When PbTaTe3 [P63/mmc] (under 3 GPa pressure) is calculated with DFT-PBEsol, the N(E) within ~0.2 eV of EF is 0.552 states/eV per atom. We ran DFT-r2SCAN on CCrNTi [Pmmm] and found that its magnetization M is 0.00 μ_B/atom. When monoclinic double perovskite Lu2MnNiO6 is calculated with PBE+U, the largest on-site spin moment is 3.150 μ_B. When BaBi2Co2O [P4/mmm] is calculated with MACE-MPA-0 (machine-learned potential), the C44 is 4.61 GPa, the Poisson's ratio (Voigt–Reuss–Hill average) is 0.404, the polycrystalline longitudinal elastic wave velocity vl is 2.945 km s⁻¹, the polycrystalline shear wave velocity is 1.185 km s⁻¹ and the Debye temperature (elastic) is 137.1 K. We ran PBEsol+D3(BJ) on MgZnAl4O8 [F-43m] and found that its computed VBM–CBM gap is 4.21 eV. We ran revPBE on SnO2 [C2221] and found that its mean atomic volume is 23.1 A^3/atom. In the lab, SnO2 (P42/mnm) shows a volume of 11.92 Å³/atom (diffraction). We ran DFT-PBE on GaAlAsSb [Pmm2] and found that its lowest optical phonon frequency at Γ (imaginary shown as negative) is 66.98 cm⁻¹. When BeCd2HgTe4 [Pm] ((010)-plane biaxial strain: -0.75%) is calculated with PBE0@PBE, the computed min. direct gap is 2.027 eV. When BBiSc3 [Pm-3m] is calculated with DFT-PBE (remark: doubtful: differences from other cells or methods may come from unequal k-meshes, smearings or other settings), the bulk modulus is 78 GPa. When NbO4Ti [I-4m2] is calculated with rSCAN, the magnetization M is 0.11 μ_B/atom. We ran DFT (LDA) on ordered In0.5Ga0.5Sb0.25As0.75 [Pm] and found that its computed VBM–CBM gap is 0.00 eV. When YLuO3 [R-3c] is calculated with DFT-PBEsol, the mean atomic volume is 13.8 A^3/atom.